RbLiPdF6 (P312), (11-20) surface, 7.9 Å film by PBEsol → IP 7.48 eV
Ti2PdS6 (P-1, no. 2), isolated sheet, 3 layers by r²SCAN+D3(BJ) → IP 5.84 eV
MoPAs (C2/m), (110) surface, 8.9 Å film by PET-OMat-S (machine-learned potential) → specific surface energy 1.21 J/m2
θ-Al2Cu (I4/mcm), Sb substituting for Al, 25% Sb by r2SCAN → unit cell dimension a 6.150 Å, lattice constant c 5.076 Å, avg. dopant–NN distance (15 neighbors) 3.023 Å, volume change per atom 11.13 %
cubic pyrochlore Ca2Ta2O7, phosphorus-on-oxygen substitution (next to 2 Ta), 1 in 28 by MACE-MPA-0 (machine-learned potential) → ΔE_sub 7.71 eV
MgNiP (P4/nmm, no. 129), (100)-oriented surface, 5.6 Å film by r2SCAN → average nearest-neighbour interatomic distance 2.381 Å, slab thickness d between the centres of the outermost atoms 4.009 Å, smallest interatomic separation 2.222 Å
LaCuO3 (R-3c, no. 167) by SevenNet-0 (machine-learned potential) → V/N 11.8 A^3/atom [lab value: volume = 11.54 Å³/atom (diffraction)]
Zr5TiN6 (C2/m) by mBEEF → D(E) averaged from about 0.4 eV below to about 0.4 eV above E_F 0.379 states/eV per atom
KHS (R3m, no. 160), (11-20)-oriented surface, 12.3 Å film by HISS → IP 5.88 eV
Ti6ZnAs2 (P-62m, no. 189) by r2SCAN → unit cell dimension a 6.884 Å, lattice constant c 3.518 Å, density ρ 5.778 g/cm^3, average nearest-neighbour interatomic distance 2.592 Å, smallest interatomic separation 2.486 Å
YRh2NiB (P2/m), C substituting for B, 1 in 6 by PBEsol → ΔE_sub 1.52 eV
Ba2MgAu6Al (R-3m, no. 166), (10-10)-oriented surface, 7.9 Å film by PBEsol → D(E) averaged from about 0.2 eV below to about 0.2 eV above E_F 0.382 states/eV per atom
LaVO4 (P4/nbm, no. 125), (100)-oriented surface, 11.5 Å film by HSE06 → EA 3.54 eV
Ac4Cd4AsP3O4 (I4mm, no. 107) by PBEsol → formation enthalpy -1.83 eV per atom
NiAs-type AlP (P63/mmc), N substituting for P, 1 in 24 by r2SCAN (remark: doubtful: two programs disagree under PBEsol) → ΔE_sub -0.09 eV
Fe3Co7 (P-6m2, no. 187), ruthenium-on-iron substitution (site 1 of 2), 11.1% Ru by r2SCAN → D(E) averaged from about 0.4 eV below to about 0.4 eV above E_F 0.889 states/eV per atom, spin polarization near E_F -65.43 %, total magnetization of the cell 60.17 μB, largest single-site spin moment (m_max) 2.848 μB
Sc2HfZn6 (P6/mmm) by optB88-vdW (remark: doubtful: it includes the strain energy of another functional's geometry) → formation enthalpy -0.34 eV per atom
Sc2NiAl (P4/mmm, no. 123), (110)-oriented surface, 6.8 Å film by SevenNet-0 (machine-learned potential) → specific surface energy 1.26 J/m2
Sc2Co4MgZn (Amm2, no. 38) by MACE-MPA-0 (machine-learned potential) → V/N 14.0 A^3/atom
MgSnSi2O6, isolated sheet by HSEsol → calculated largest energy gap near the Fermi level 4.641 eV, calculated energy of the lowest unoccupied state relative to the highest occupied state 4.641 eV
GaAlN2 (Pca21, no. 29), (100)-oriented surface, 5.4 Å film by r2SCAN → specific surface energy 1.99 J/m2
t-ZrO2 by r2SCAN → density ρ 6.031 g/cm^3, average distance between Zr and its 4 nearest neighbours 2.077 Å [lab value: density = 6.1 g/cm³ (tetragonal, high-temperature form)]
HfMo2O8 (P-3m1, no. 164), isolated sheet, 2 layers by HSE06 → calculated band gap 4.81 eV
CdZn3SnO6 (R3m, no. 160), neutral cadmium on the zinc site (site 3 of 3), 33-atom cell by CAM-B3LYP → calculated largest energy gap near the Fermi level 3.425 eV, calculated energy of the lowest unoccupied state relative to the highest occupied state 3.425 eV